Computed values

Al3P2As in P3m1, -2.4% biaxial strain parallel to (0001) by PW91 → average volume per atom 20.9 Å³/atom
antifluorite Li2Te in Fm-3m, +2.25% uniaxial strain along [001] by PBEsol+D3(BJ) → average volume per atom 21.5 Å³/atom [measured: unstrained Li2Te (Fm-3m): volume = 22.93 Å³/atom (diffraction)]
K6TaNbO16 in C2 by DFT (PBE) → average volume per atom 16.0 Å³/atom
HfSnS2Se2 in P3m1, -3% biaxial strain parallel to (0001) by PET-OMat-S+D3(BJ) (machine-learned potential) → average volume per atom 22.6 Å³/atom
rhombohedral Bi2Se3 in R-3m by PBE+D3(BJ) → average volume per atom 28.2 Å³/atom [measured: volume = 28.38 Å³/atom (diffraction)]
K2HgAs in P63/mmc, -1% biaxial strain parallel to (10-10) by DFT (PBEsol) → average volume per atom 30.3 Å³/atom
ZnSiN2 in R3m by DFT (PBE) → average volume per atom 10.8 Å³/atom
Ca2TiNbO6 in P4/mmm by DFT (PBE) → average volume per atom 12.4 Å³/atom
Ni by DFT (PBE) → average volume per atom 10.9 Å³/atom [measured: volume = 10.94 Å³/atom (diffraction)]
SiGe2C in P3m1 by r2SCAN+rVV10 → average volume per atom 16.3 Å³/atom
SnGe2Te3 in I4/mmm by DFT (PBEsol) → average volume per atom 27.5 Å³/atom
Ba2TiSnO6 in Pmm2 by DFT (PBE) → average volume per atom 14.1 Å³/atom
MgPtTiO4 in Imma, uniaxial [001] strain of -2% by MACE-MPA-0 (machine-learned potential) → average volume per atom 12.0 Å³/atom
K5NaSe3 in P-62m by vdW-DF2 → average volume per atom 36.9 Å³/atom
wurtzite InP in P63mc by PET-OMAD-S (machine-learned potential) → average volume per atom 25.4 Å³/atom [measured: InP (F-43m): volume = 25.41 Å³/atom (diffraction)]
Sr2SnTiO6 in Pmm2 by DFT-LDA → average volume per atom 12.2 Å³/atom
VSe2 in P-3m1 by PBE+D3(BJ) (remark: not the ground state) → average volume per atom 18.8 Å³/atom
Zn7S4Se3 in R3m, R3m ordering, 43% unlike pairs by DFT-LDA → average volume per atom 20.0 Å³/atom
3R-MoSSe in R3m by GFN1-xTB (tight binding) (remark: doubtful: it relaxed to a cell whose proportions differ from the given one's by over 8%) → average volume per atom 18.6 Å³/atom
Ga2SiO5 in Pnma, -1% biaxial strain parallel to (010) by MACE-MPA-0 (machine-learned potential) → average volume per atom 11.5 Å³/atom
ordered Bi2Se0.75S0.25 in P3m1 by r2SCAN+D3(BJ) → average volume per atom 30.5 Å³/atom
3C-SiC in F-43m, -1.5% biaxial strain parallel to (110) by PBEsol+D3(BJ) → average volume per atom 9.9 Å³/atom [measured: unstrained SiC (F-43m): volume = 10.35 Å³/atom (diffraction)]
W6IrPt in P4/mmm by DFT (PBEsol) → average volume per atom 15.3 Å³/atom
Ta4ZrCN4 in R3m, under 7.5 GPa by DFT (PBE) → average volume per atom 10.9 Å³/atom
CoCu2Al3 in Fmm2 by DFT (PBE) → average volume per atom 14.0 Å³/atom
Ba4GeSeTe4 in R3m by DFT (PBEsol) → average volume per atom 37.5 Å³/atom
TlGaSeTe in Amm2 by MACE-MPA-0 (machine-learned potential) → average volume per atom 30.6 Å³/atom
AuCuSn2 in Imm2 by optB88-vdW → average volume per atom 22.1 Å³/atom
TmN in Fm-3m by DFT (PBE) → average volume per atom 14.0 Å³/atom [measured: volume = 13.90 Å³/atom (diffraction)]
ordered Hf0.25Ti0.75Si in Pm, -1% biaxial strain parallel to (001) by SevenNet-0 (machine-learned potential) → average volume per atom 15.4 Å³/atom
ThGa in Pnma, +0.75% uniaxial strain along [001] by PET-MAD-S 1.6 (machine-learned potential) → average volume per atom 24.9 Å³/atom [measured: unstrained ThGa (Pnma): volume = 25.58 Å³/atom (diffraction)]
MnFe3Ni12 in P4/mmm, +0.8% biaxial strain in the (001) plane by SevenNet-0 (machine-learned potential) → average volume per atom 11.2 Å³/atom